Calculated properties

Gd2LuNi9 (R-3m) by DFT-r2SCAN -> computed band gap 0.00 eV
ZrVO4 (P2/c) by DFT-HSE06 -> computed band gap 2.93 eV
CaMgS2 (R-3m) by DD-r2SCANH -> computed band gap 4.50 eV
Zn2ScSbO6 (R3) by DFT-r2SCAN -> computed band gap 3.00 eV
cubic perovskite thallium magnesium fluoride by DFT-HSE06 -> computed band gap 5.21 eV
Ta2Cr3Si (Cmcm), NSP calculation by DFT-r2SCAN -> computed band gap 0.00 eV
Sr2SiS4 (P2_1/m) by an optimally tuned hybrid with spin-orbit coupling -> computed band gap 4.86 eV; vs observed: optical gap 4.35 eV (roughly, the onset of absorption, at an unstated temperature, by diffuse reflectance, on a powder)
CsK(ClO4)2 (P2_1/m) by DFT-HSE06 -> computed band gap 7.73 eV